compound & space group & method & result & observed \\
\hline
TiZn₆Zr₂ & P6/mmm & r2SCAN & plasma frequency 3.39 eV; √⟨v_F²⟩ 3.21 ×10⁵ m/s; ρ0 × λ 14.9 ×10⁻¹⁶ Ω m²; ωp,min 2.49 eV; largest principal value of ωp 4.69 eV; product of resistivity and electron mean free path along the most favourable axis 8.06 ×10⁻¹⁶ Ω m² & - \\
ThTcAl & Pnma & r2SCAN & ħω_p (intraband, unscreened) 2.30 eV; unscreened plasma energy (minimum over polarisation directions) 1.88 eV; lowest plasmon energy 15.92 eV; percentage of solar radiation absorbed by an opaque slab 43 %; fraction of daylight transmitted by a 10-nm-thick film 15 %; width of the photon-energy range with hyperbolic dispersion 0.00 eV & - \\
zirconium ditelluride & P6₃mc & r2SCAN+rVV10 & real part of the dielectric function at 633 nm -0.52; imaginary relative permittivity (2nk) at 633 nm 7.6 & - \\
SrSiAs2 & I-42d & r2SCAN+rVV10 & distance to the convex hull 26 meV per atom; E_coh 3.98 eV atom⁻¹; crystallographic density Dx 4.40 g cm⁻³ & - \\
Pd₃ScSn₄Sr₂ & P4̄m2 & r2SCAN & shortest Pd–Sn distance 2.70 Å; shortest Sc–Sn distance 2.86 Å; shortest Sr–Sn distance 3.46 Å & - \\
LaPd4Cu2 & I4/mmm & r2SCAN & Cu 3d electron count per atom (filled states) 9.8; EF-referenced center of mass of the occupied Cu 3d partial DOS -2.38 eV & - \\
Al₃Au₄Ca & P4/mmm & r2SCAN & bandgap calculated with spin–orbit coupling (SOC) 0.00 eV & - \\
TiAl & Pmma & r2SCAN & formation energy -0.4 eV atom⁻¹ & TiAl (P4/mmm): formation enthalpy -73 kJ/mol, or -0.38 eV/atom \\
InNi₂Zr₂ & Cmmm & r2SCAN & N_4d(EF) of Zr in states/(eV·Zr atom) 0.84; N_3d(EF) of Ni in states/(eV·Ni atom) 0.33; N_5s(EF) of In in states/(eV·In atom) 0.041; N_5p(EF) of In in states/(eV·In atom) 0.37 & - \\
Pb2ScAlSe5 & Cmc21 & r2SCAN+rVV10 & modulus of the aluminum nuclear quadrupole coupling e²Qq/h 4.19 MHz; highest NQR transition frequency for Al 1.23 MHz & - \\
Cs2MnCl5 & I4mm & r2SCAN+U+rVV10 & mean local plus induced spin moment per Mn atom 4 μ_B & - \\
Ag₈Al₄Ba & I4/mmm & r2SCAN & G-modulus 22.8 GPa; modulus of elasticity in tension 62.6 GPa; Poisson's ratio 0.37; crystallographic density Dx 7.53 g cm⁻³; incompressibility K 81.6 GPa; universal anisotropic index 2.1 & - \\